When a (100)-oriented surface of Pb5STe4 [#12] (12.9 Å thick layer) is calculated with GAM (remark: doubtful: it includes the strain energy of another functional's geometry), the surface energy is 0.12 J/m2.
When Se_S (next to 1 Ca and 3 Mo) in CaMo6S8 [#148] (on 1 of 16 sublattice sites) is calculated with SCAN+rVV10 (remark: doubtful: it includes the strain energy of another functional's geometry), the substitution energy is 0.73 eV.
When InAlGaBP4 [#6] is calculated with r2SCAN, the volume is 19.4 Å³/atom.
We ran SevenNet-0 (machine-learned potential) on the (11-20) surface of Nb2CN [P63/mmc] (6.2 Å film) and found that its surface energy is 1.91 J/m2.
When Ba substituting for La in SrLaRu2Ge2 [P4mm] (1 in 4) is calculated with HSE06, the substitution energy is 0.75 eV.
We ran AM05 on WAl5 [P6322] and found that its density of states within about 0.4 eV of the Fermi level is 0.188 states/eV per atom.
We ran PBEsol on F_N (next to 4 Hf, 1 Nb and 1 Zr) in HfZr3NbN5 [#107] (on 1 of 25 sublattice sites) (remark: doubtful) and found that its substitution energy is 0.39 eV.
When a (0001)-oriented surface of Ni3Ti-type TiPt3 (15.7 Å thick layer) is calculated with r2SCAN, the work function is 5.27 eV. Experimentally, TiPt3 (Pm-3m) has a work function of 5.02 eV (single crystal, (111) face, ultraviolet photoelectron spectroscopy).
We ran PBEsol on a (010)-oriented surface of TaNbO5 [#11] (3.8 Å thick layer) and found that its electron affinity is 4.01 eV.
When Ge_As in BaNi2As2O8 [#148] (on 1 of 8 sublattice sites) is calculated with r2SCAN+rVV10, the theoretical widest gap near the Fermi level is 2.448 eV and the theoretical gap between filled and empty levels is 0.173 eV.
When Ta_Ti in TiPtS4 [#164] (on 1 of 4 sublattice sites) is calculated with SCAN, the density of states within about 0.4 eV of the Fermi level is 0.260 states/eV per atom.
When a (010)-oriented surface of CoNiCu4 [#8] (7.4 Å thick layer) is calculated with PBEsol, the work function is 4.54 eV.
When a (010)-oriented surface of Sc2CoSiGe [#12] (7.8 Å thick layer) is calculated with PBEsol, the density of states within about 0.2 eV of the Fermi level is 0.966 states/eV per atom.
We ran HSE06 on LaNiGeN [#129] and found that its density of states within about 0.4 eV of the Fermi level is 0.344 states/eV per atom.
We ran r2SCAN on Se_B (3-fold site) in UFe2B6 [#71] (on 1 of 18 sublattice sites) and found that its density of states within about 0.4 eV of the Fermi level is 0.526 states/eV per atom, its spin polarisation near the Fermi level is 18.81 %, its net spin moment of the cell is 10.19 μB and its largest spin moment on one atom is 1.857 μB.
When Ta4Co5 [#139] is calculated with PBEsol+SOC, the density of states within about 0.2 eV of the Fermi level is 0.988 states/eV per atom.
We ran PBEsol on Pb substituting for Ge in Cr3Ge [Pm-3n] (1 in 8) and found that its density of states within about 0.4 eV of the Fermi level is 0.785 states/eV per atom.
We ran LAK on Mg3PtAl3Ge2 [#189] (remark: doubtful) and found that its density of states within about 0.4 eV of the Fermi level is 0.219 states/eV per atom.
We ran PBEsol on a (100)-oriented surface of Mg2Cd3S3Se2 [#44] (8.3 Å thick layer) and found that its theoretical smallest direct gap is 1.861 eV.
We ran vdW-DF2 on ZrSnSe4 [#13] and found that its density of states within about 0.4 eV of the Fermi level is 0.359 states/eV per atom.
When Co7Cu2Ag [Amm2] is calculated with optPBE-vdW, the net moment is 1.11 μB/atom.
We ran optB86b-vdW on a neutral Hf-on-Ir antisite in Hf3Ir2Au3 [P-62m] (24-atom cell) (remark: doubtful) and found that its density of states within about 0.4 eV of the Fermi level is 0.594 states/eV per atom.
When the (10-10) surface of Y3PtZn3Si2 [P-62m] (11.7 Å film) is calculated with r2SCAN, the surface energy is 1.45 J/m2.
When a (001)-oriented surface of YAl [#63] (4.4 Å thick layer) is calculated with HSE06, the theoretical band gap is 0.00 eV.